Within Boltzmann equation in r²SCAN+rVV10, monoclinic Cd$_2$ZnTe$_3$ (cadmium zinc telluride) (Cc, no. 9) is found to have a fraction of the phonon thermal conductivity carried by interband tunneling at 300 K (r2SCAN BTE) of 3.04 %, a κ$_L$,max/κ$_L$,min at 300 K (r2SCAN, BTE) of 1.14, a minimum over directions of the lattice thermal conductivity κ$_l$ at 300 K from r2SCAN Boltzmann transport of 3.78 W/mK, a mean relative spectral width of the phonon modes at 300 K from Boltzmann transport theory at the r²SCAN level of 1.87 % and an orientation-averaged phonon thermal conductivity at 300 K from r²SCAN Boltzmann transport calculations of 3.97 W/mK.

The (110) facet of orthorhombic SmNbB$_4$ (samarium niobium boride) (Cmmm, no. 65) was studied in DFT (r2SCAN), where its E$_{surf}$ equals 2.36 J/m2.

Within DFT (r2SCAN), beta-Al$_2$Ca$_3$N$_4$ is found to have a lattice thermal conductivity along the most conductive direction at 300 K (r2SCAN) of 6.64 W/mK.

Within hybrid DFT (HSE06), tetragonal SiO$_2$ (I-42d, no. 122) is found to have a HSE06 lattice thermal conductivity in the a direction at 300 K from the phonon BTE of 8.70 W/mK, a BTE-calculated LTC along the b axis at 300 K using HSE06 of 8.70 W/mK, a component of the lattice thermal conductivity tensor along c at 300 K (DFT-HSE06, BTE) of 8.26 W/mK, a phonon MFP at 50% of cumulative κ$_L$ at 300 K from the HSE06 Boltzmann transport equation of 6.7 nm, a directionally averaged lattice thermal conductivity κ$_L$ of the isotopically pure crystal at 300 K from the HSE06 phonon BTE of 8.57 W/mK and a 4ph share of the total scattering rate of heat-carrying phonons at 300 K (HSE06 phonon BTE) of 33.0 %. Experimentally, SiO2 (quartz, P3121) has a thermal conductivity of 6.7 W/(m K) (single crystal, in the basal plane, 298 K) and a thermal conductivity of 12.6 W/(m K) (single crystal, along c, 298 K).

Within DFT (r2SCAN), the (100) facet of monoclinic AgSbTe (C2/m, no. 12) is found to have a work function φ of 4.48 eV.

O-AlNbTi$_2$ was studied in anisotropic Eliashberg theory in r²SCAN, where its anisotropic Eliashberg T$_c$ (r2SCAN, with any spin-orbit correction) equals 1.1 K.

rhombohedral Ti$_4$CN$_3$ (R-3m, no. 166) was studied in r²SCAN, from the Fermi surface, where its mean free-carrier plasma frequency ω$_{pl}$ equals 6.22 eV.

orthorhombic MgGeN$_2$ (Pna2$_1$, no. 33) was studied in hybrid DFT (HSE06), where its calculated E$_g$ (direct) equals 4.18 eV, its calculated SOC-corrected band gap equals 4.17 eV, its ρ equals 4.43 g cm⁻³ and its energy relative to competing phases equals -249 meV/atom. Measurements on it find a density of 4.41 g/cm³ (X-ray density, X-ray powder diffraction). Measurements on MgGeN2 (Pna21) find a band gap of 4.28 eV (film, optical transmittance).

The (100) facet of triclinic CsAs$_2$Te$_4$ (P1, no. 1) was studied in r²SCAN+rVV10, where its E$_{surf}$ equals 0.21 J/m2.

monoclinic ordered GeTe$_{0.75}$S$_{0.25}$ (P2/c, no. 13) was studied in DFT (r2SCAN), where its heat of formation equals -0.03 eV/atom.

Within Boltzmann equation in the hybrid HSE06, with Ga's mass set to 38, orthorhombic Sc$_2$GaP (scandium gallium phosphide) (Cmcm, no. 63) (temperature: 300, mass of: Ga, mass: 38.0) (remark: without scattering by electrons; metallic, and in good metals electrons carry most of the heat; the lattice part leaves out scattering by electrons, so may be too high) is found to have an average lattice thermal conductivity at 300 K from the Boltzmann transport equation (HSE06, mass of one element changed) of 14.12 W/mK, a largest eigenvalue of the κ$_l$ tensor at 300 K (Peierls–Boltzmann equation, HSE06, mass of one species rescaled) of 19.45 W/mK, a lattice thermal conductivity along the least conductive direction at 300 K (BTE, HSE06, atomic mass of one element changed) of 6.69 W/mK, a κ$_L$,max/κ$_L$,min at 300 K (HSE06 phonon BTE, mass of one element altered) of 2.91, a directionally averaged lattice thermal conductivity of the isotopically pure crystal at 300 K from the Boltzmann transport equation using HSE06, with an altered atomic mass for one element of 14.21 W/mK and a lattice thermal conductivity along the a axis at 300 K from the Boltzmann transport equation using HSE06, with the mass of one element altered of 16.21 W/mK.

Within hybrid DFT (HSE06), SrLuCuSe3 (Cmcm) is found to have a calculated E$_g$ (direct) of 2.18 eV.